DFT results

[DFT-PBE] tantalum tetratelluride (TaTe4) in P4/mcc, (1 0 0) face, 13.2 Å thick: nearest-neighbor distance averaged over all atoms = 2.901 Å, distance between the top and bottom atomic planes of the slab = 10.89 Å, minimum atomic pair distance r_min = 2.867 Å
[revPBE] L10 CoPt in P4/mmm, (110) surface, 9.4 Å film: near-Fermi-level density of states (DOS, window half-width ≈ 0.2 eV) = 1.338 states/eV per atom, spin polarisation of the electronic states near the Fermi level = -68.34 %, maximum spin magnetic moment on a single atom = 2.017 μ_B
[PBE+D3(BJ)] Ta3NbS8 in Pmm2, P substituting for S (site 1 of 4), 1 in 16: cell length a = 3.301 Å, cell length b = 11.45 Å, c = 5.724 Å, average distance from the impurity site to the 3 nearest atoms = 2.472 Å, change in cell volume per atom = -1.472 %
[PET-OMAD-S (machine-learned potential)] AlAsInSb in R3m, (11-20) face, 7.8 Å thick: γ_surf = 0.38 J m-2
[DFT-PBE] cobalt(II) telluride (CoTe) in P6_3/mmc, (10-10) face, 10.0 Å thick (remark: doubtful: it includes the strain energy of another functional's geometry): γ_surf = 0.86 J m-2
[DFT-PBE] titanium aluminide (TiAl) in P-6m2, (11-20) face, 8.6 Å thick: work function = 3.37 eV
[rSCAN] Si5Sn in I-4m2, (1 0 0) face, film thickness: 7.9 Å, termination: H (remark: doubtful: it includes the strain energy of another functional's geometry): E_surf with the bulk solid and H2 molecules as reference states = 0.126 J m-2
[DFT-PBE] N5Ta2W3 in P-6m2, C_N center (next to 6 Ta), x_C = 20%: near-Fermi-level density of states (DOS, window half-width ≈ 0.4 eV) = 0.400 states/eV per atom
[DFT-PBE] Fe, (001) film, about 8 Å thick, with Co for the outermost Fe (remark: doubtful: the cells may be in different spin or electronic states, so their differences needn't come from the stated change): near-Fermi-level density of states (DOS, window half-width ≈ 0.2 eV) = 1.178 states/eV per atom
[PET-OMAD-S+D3(BJ) (machine-learned potential)] Zn3GaAlN4 in Cc: formation energy from the elements = -0.36 eV/atom
[r²SCAN+SOC] ruthenium (Ru), (0001) face, 6.4 Å thick: calculated band gap = 0.00 eV; vs measured: bulk Ru (hexagonal, P63/mmc): band gap 0 eV (a metal, no gap)
[HSE06@PBE] MoSe3TeW in C2/m: calculated band gap = 1.04 eV
[DFT-PBE] AlN3Sc2 in P-3m1, V_Sc^{0} center (site 1 of 3), supercell of 48 atoms (remark: doubtful: the moment doesn't fit the electron count, so bands are partly filled on this k-mesh): net spin magnetic moment per cell = 1.165 μ_B, maximum spin magnetic moment on a single atom = 0.179 μ_B
[HSE06@PBE] alpha-LiFeO2-type lithium indium oxide, (1 0 0) face, 10.8 Å thick: calculated band gap = 3.25 eV; vs measured: LiInO2 (I41/amd): optical gap 4.0 eV (from a Tauc plot, at an unstated temperature, by diffuse reflectance, on a powder)
[DFT-PBE] IrTe2 in Pa-3, (001) surface, 13.1 Å film: near-Fermi-level density of states (DOS, window half-width ≈ 0.2 eV) = 0.454 states/eV per atom
[PBE+D4] CaN2 in I4/mmm, neutral N vacancy, 24-atom cell, N-rich (remark: doubtful: it includes the strain energy of another functional's geometry): defect formation energy = 0.38 eV
[WC] Sr6GaN5 in P63/mcm, neutral Sr vacancy, 24-atom cell: net spin magnetic moment per cell = 1.999 μ_B, maximum spin magnetic moment on a single atom = 0.490 μ_B
[DFT-PBE] O12Si3Ti2Zr in P1 (remark: doubtful): harmonic mean of the directional hole effective masses = 3.096 m_e
[PBEsol+D3] zincblende aluminum phosphide in F-43m: atomic volume = 20.5 A^3/atom
[PET-MAD-S 1.6 (machine-learned potential)] Ge2Si2TiZr in C2 (remark: without LO-TO splitting): highest-frequency Γ mode without LO–TO splitting = 354 cm^-1
[DFT-PBE] CdClHO in P6_3mc, (11-20) face, 9.1 Å thick (remark: doubtful: it includes the strain energy of another functional's geometry): γ_surf = 0.33 J m-2
[HSE03] MoPBr in P63mc, sheet, 3 layers (remark: doubtful: the step to a band edge, which was taken from another method's bands, may not hold here): calculated band gap = 0.00 eV
[PBE+D3(BJ)] ordered InSe0.75S0.25 in Cm, sheet, N = 2 layers: calculated band gap = 1.11 eV
[rev-vdW-DF2] NbS3SeW in P3m1, W_i^{0} center, supercell of 24 atoms: largest host-atom relaxation distance = 3.053 Å